Simulation summary

tetragonal Ba2In3SnZn4 in P-4m2; r²SCAN; λ_dip (reflectance): 520 nm; reflectivity at the dip wavelength: 54 %
Y3Pt2Al3 in Pnma; r²SCAN; Y 4d partial density of states at the Fermi level per eV per Y atom: 0.97; Pt 5d partial density of states at the Fermi level per eV per Pt atom: 0.21; Al 3p partial density of states at the Fermi level per eV per Al atom: 0.65
orthorhombic CaCdO4Sn in Imma; r²SCAN; Ca-site Vzz: -2.27 ×10²¹ V/m²; quadrupole asymmetry parameter for calcium: 0.66; Ca quadrupolar coupling magnitude: 2.24 MHz; highest Ca NQR frequency: 0.458 MHz; Cd-site Vzz: 11.3 ×10²¹ V/m²; quadrupole asymmetry parameter for cadmium: 0.41
tetragonal In2Se3 (indium(III) selenide) in I41/amd; r²SCAN+rVV10; distance to the convex hull: 0.0 meV atom⁻¹; crystal binding energy relative to isolated atoms: 3.35 eV atom⁻¹; calculated density: 5.71 g/cm^3 [measured: In2Se3 (orthorhombic): density 5.67 g/cm³; In2Se3 (phase not stated): cohesive energy 3.05 eV per atom (heats of formation)]
orthorhombic AuNa4Tl in Fmmm; r²SCAN; abs. cross section per particle volume (small sphere in water, 400–700 nm): 33 μm²/μm³; abs. cross section per particle volume (small sphere in water, 700–1350 nm): 5.4 μm²/μm³
CaAu3Sb in P21/c; r²SCAN; bare plasma frequency ωpl: 3.34 eV; RMS Fermi velocity: 5.33 ×10⁵ m/s; product of electrical resistivity ρ and carrier mean free path λ: 25.3 ×10⁻¹⁶ Ω m²; lowest free-carrier plasma energy: 2.72 eV; plasma frequency along the direction where it is highest: 3.94 eV; resistivity scaling figure of merit ρλ for the best axis: 19.1 ×10⁻¹⁶ Ω m²
PdAu2F8 in P21/c; r²SCAN; K0: 28 GPa
monoclinic F2KTl in P21/m; r²SCAN; effective mass of electrons: 0.52 mₑ
rhombohedral B2Pd7Sr3 in R-3m; r²SCAN; average volume per atom: 17.6 Å^3/atom
hexagonal Mo3Zr4 in P6/mmm; r²SCAN; density of electronic states at εF: 0.98 per eV per atom
rhombohedral Ni3Se8 in R-3; r²SCAN; average partial charge on nickel by Bader partitioning: 0.58 e; average partial charge on selenium by Bader partitioning: -0.22 e
monoclinic scandium oxyfluoride in P21/c; r²SCAN; density-of-states mass of conduction electrons: 3.5 mₑ; 300 K effective density of conduction-band states NC: 1.7e+20 cm⁻³; gap to the next-higher conduction band: 0.01 eV; effective hole mass: 1.8 mₑ; valence-band density-of-states effective mass: 8.5 mₑ; effective DOS Nv (T = 300 K): 6.2e+20 cm⁻³
tetragonal AuTa2Zn in P4mm; r²SCAN; abs. cross section per particle volume (small sphere in water, 400–700 nm): 15 μm²/μm³; abs. cross section per particle volume (small sphere in water, 700–1350 nm): 4.4 μm²/μm³
Ca2ScZrBi4 in P2/m; r²SCAN+rVV10; perceptual lightness L*: 65; colour parameter a*: 4; b* (CIELAB color): 0.00; CIE 1976 a,b chroma: 4
tetragonal Au4BiInSn2 in I4/mmm; r²SCAN; average volume per atom: 23.6 Å^3/atom
tetragonal SrSO4 (strontium sulfate) in I41/a; r²SCAN; K0: 82 GPa [measured: SrSO4 (Pnma): bulk modulus 63 GPa (100 K)]
triclinic AgLiO14S4 in P-1; r²SCAN; energy offset between the first and second valence bands: 0.00 eV
tetragonal AuRh2Ta in P4/mmm; r²SCAN; average volume per atom: 15.3 Å^3/atom
tetragonal AlMnPt2 in P4/mmm; r²SCAN + SOC; MCA constant: -2.49 MJ/m³; magnetocrystalline anisotropy energy: -0.90 meV per magnetic atom
monoclinic BiGe2LiO6 in C2/c; r²SCAN shifted to the HSE06 gap + SOC; refractive index n (λ → ∞): 1.94; ion-clamped dielectric constant: 3.76; index of refraction at 589 nm: 2.00; Δn (long-wavelength limit): 0.054; birefringence at a wavelength of 589 nm: 0.055; Abbe value: 21
tetragonal CaKP in P4/nmm; r²SCAN+rVV10 shifted to the HSE06 gap; refractive index perpendicular to the c axis at 589 nm: 2.56; refractive index nc at 589 nm: 2.52
rhombohedral Ga4RhRu2Sc in R-3m; r²SCAN; perceptual lightness L*: 77; colour parameter a*: -2; b* (CIELAB color): -1; CIE 1976 a,b chroma: 2
Mg2RhAu6 in C2/m; r²SCAN; ε″ (interband, 0.5 eV): 56; ε″ (interband, 0.75 eV): 41; ε″ (interband, 1 eV): 30; ε″ (interband, 1.25 eV): 26; ε″ (interband, 1.5 eV): 21; ε″ (interband, 2 eV): 19
hexagonal Ga3RuSc3Si2 in P-62m; r²SCAN; scandium 3d occupation number per atom: 1.9; occupied Sc 3d band centre relative to EF: -2.18 eV; ruthenium 4d occupation number per atom: 7.5; occupied Ru 4d band centre relative to EF: -1.98 eV; gallium 4s occupation number per atom: 1.0; occupied Ga 4s band centre relative to EF: -7.16 eV